Calculated properties

Crystal & Symmetry & Case & lab value & Functional & Result \\
\hline
Hg$_2$SSe & P3m1, No. 156 & Cd at the Hg position (site 3 of 6), 1/18 substitution & - & GGA-PBEsol & unit-cell edge length a 4.249 angstrom; c lattice constant 20.88 angstrom; mean dopant–neighbour distance over the 4 closest atoms 2.554 angstrom; lattice volume change on a per-atom basis -0.166 % \\
zinc blende ZnTe & - & - & a = 6.102 Å (zincblende), density 5.6 g/cm³ & GGA-PBEsol & unit-cell edge length a 6.054 angstrom; calculated density 5.777 g/cm^3; average nearest-neighbor distance 2.621 angstrom; Zn–neighbour distance averaged over the 4 closest atoms 2.621 angstrom \\
Cd$_3$F$_2$Br$_4$ & I4/mmm, No. 139 & - & - & GGA-PBE & unit-cell edge length a 8.104 angstrom; c lattice constant 8.592 angstrom; calculated density 4.090 g/cm^3; average nearest-neighbor distance 2.446 angstrom; Br–neighbour distance averaged over the 3 closest atoms 2.809 angstrom \\
In$_4$AlAsSb$_4$ & Cm, No. 8 & - & - & r²SCAN & unit-cell edge length a 7.824 angstrom; lattice parameter b 4.527 angstrom; c lattice constant 18.66 angstrom \\
orthorhombic NiSi & Pnma, No. 62 & As at the Si position, 6.25% As doping & - & GGA-PBEsol & unit-cell edge length a 5.115 angstrom; lattice parameter b 3.371 angstrom; c lattice constant 5.530 angstrom; mean dopant–neighbour distance over the 8 closest atoms 2.456 angstrom; lattice volume change on a per-atom basis 0.967 % \\
rock salt CdS & - & - & a = 5.464 Å (powder); CdS (hexagonal, P63mc): density 4.8 g/cm³ & GGA-PBEsol & unit-cell edge length a 5.391 angstrom; calculated density 6.125 g/cm^3; average nearest-neighbor distance 2.696 angstrom; min. internuclear distance 2.696 angstrom \\
PdAu & Pm-3m & - & - & GGA-PBE & unit-cell edge length a 3.218 angstrom; calculated density 15.11 g/cm^3; average nearest-neighbor distance 2.787 angstrom; min. internuclear distance 2.787 angstrom \\
GeSi$_5$C$_5$Sn & P3m1, No. 156 & Ga at the Si position (site 1 of 5), 1/20 substitution & - & GGA-PBE & unit-cell edge length a 3.273 angstrom; c lattice constant 16.79 angstrom; mean dopant–neighbour distance over the 4 closest atoms 2.070 angstrom; lattice volume change on a per-atom basis 1.052 % \\